Simulation summary

## strontium thioaluminate (space group Cccm), using the SrAl$_{2}$Se$_{4}$ cell parameters
r2SCAN results
calculated smallest direct gap: 3.987 eV

## AgTlSnCl$_{5}$F (space group P1)
B3PW91 results
calculated smallest direct gap: 4.089 eV

## ScBiSb$_{2}$Se$_{2}$Te$_{4}$ (space group Pm), +1.5% biaxial strain parallel to (010), zero out-of-plane strain
DD-RSH-CAM results
calculated smallest direct gap: 1.154 eV

## BSi$_{2}$As (space group I-42d), at a pressure of 4.5 GPa
HSE06 results
calculated smallest direct gap: 0.548 eV

## LiBiCl$_{6}$ (space group P312)
HSE06 results
calculated smallest direct gap: 1.787 eV
shear modulus (Hill average): 3.60 GPa
Young's modulus (Hill average): 9.86 GPa
elastic constant C11: 22.09 GPa
elastic constant C12: 9.25 GPa
elastic constant C13: 5.32 GPa

## Rb$_{2}$CaMgF$_{6}$ (space group Fm-3m), at a pressure of 4.5 GPa
HSE06 results
calculated smallest direct gap: 9.553 eV

## MgCd2SeSTe (space group Cm), +3% biaxial strain in the (001) plane
PBEsol results
calculated smallest direct gap: 0.996 eV

## Li$_{2}$H$_{6}$PtO$_{6}$ (space group P-3), (0001) in-plane biaxial strain of -1.5%
r2SCAN+D3(BJ) results
calculated smallest direct gap: 3.156 eV

## Li$_{3}$H$_{3}$I$_{2}$ClBr$_{3}$ (space group Cm), (001) in-plane biaxial strain of -0.5%
TASK results
calculated smallest direct gap: 5.410 eV

## alpha-GeTe (space group R3m), -0.8% biaxial strain in the (10-10) plane
HSE06 results
calculated smallest direct gap: 1.022 eV

## zinc monoselenide (space group R3m), +2% biaxial strain parallel to (0001), zero out-of-plane strain
mBJ results
calculated smallest direct gap: 2.561 eV
experiment: unstrained ZnSe (F-43m): band gap = 2.58 eV (298 K)

## RbKHgO$_{2}$ (space group I4mm)
r2SCAN results
calculated smallest direct gap: 2.520 eV

## vacancy-ordered double perovskite Cs2HfBr6 (space group Fm-3m)
GW (G₀W₀@r2SCAN) results
calculated smallest direct gap: 5.819 eV

## Li$_{5}$CuO$_{4}$ (space group C2/m)
r2SCAN+D3(BJ) results
calculated smallest direct gap: 1.657 eV

## RaGa2Br6 (space group R3)
HSEsol results
calculated smallest direct gap: 4.138 eV

## SnTl$_{2}$Se$_{2}$O$_{8}$ (space group R-3m)
HSE06 results
calculated smallest direct gap: 4.373 eV

## trimagnesium dinitride (space group P6$_{3}$/mmc)
HSE06 results
calculated smallest direct gap: 2.528 eV
experiment: Mg3N2 (anti-bixbyite, Ia-3): band gap = 2.8 eV

## InGa2B2N5 (space group R3m), at 1.5 GPa
r2SCAN results
calculated smallest direct gap: 1.359 eV

## SnHfO$_{4}$ (space group Pmn2$_{1}$)
DD-RSH-CAM results
calculated smallest direct gap: 5.442 eV

## ordered Sc$_{0.5}$Ga$_{0.5}$N (space group P3m1), -1.5% uniaxial deformation along [1-100]
DD-r2SCANH results
calculated smallest direct gap: 3.678 eV

## Au$_{2}$Ga$_{2}$SeTe$_{3}$ (space group C2)
HSE06 results
calculated smallest direct gap: 0.243 eV

## Cs$_{2}$WO$_{2}$S$_{2}$ (space group C2/c), (001) in-plane biaxial strain of -0.75%
HSE06 results
calculated smallest direct gap: 3.827 eV

## Ga$_{4}$AlPAs$_{4}$ (space group R3m)
HSE06 results
calculated smallest direct gap: 1.573 eV

## Cs$_{2}$HgGeS$_{4}$ (space group C2)
TPSSh results
calculated smallest direct gap: 3.045 eV

## NaLi$_{2}$BiI$_{6}$ (space group R3), (0001) in-plane biaxial strain of +1.5%
HSE06 results
calculated smallest direct gap: 3.493 eV

## CaSb2O6 (space group C2/m), on the lattice of CaV2O6
HSE06 results
calculated smallest direct gap: 3.580 eV

## ordered Ga$_{0.5}$Al$_{0.5}$Sb (space group P3m1), +2% strain along [0001], no Poisson relaxation
WC results
remark: doubtful: the gap is so narrow that the bands may be crossed or inverted
calculated smallest direct gap: 0.086 eV

## CsLi$_{2}$TeBr (space group I4mm), using the CsLi$_{2}$TeCl cell parameters
HSE06 results
calculated smallest direct gap: 3.633 eV

## rutile GeO2 (space group P42/mnm), +1.5% shear strain between [001] and [100]
HSE06 results
calculated smallest direct gap: 3.848 eV
energy relative to the unstrained cell: 1.030 meV/atom
shear stress: 2.378 GPa
experiment: unstrained GeO2 (rutile, P42/mnm): band gap = 4.68 eV (10 K, optical absorption)

## CsRbCaBrI$_{3}$ (space group Imm2)
LDA results
calculated smallest direct gap: 3.826 eV

## ordered Sc$_{0.5}$In$_{0.5}$N (space group P3m1), -4.5% uniaxial deformation along [1-100]
WC results
calculated smallest direct gap: 1.209 eV

## AuInI$_{4}$ (space group I-4), using the AgInI$_{4}$ cell parameters
PBE0 results
calculated smallest direct gap: 3.300 eV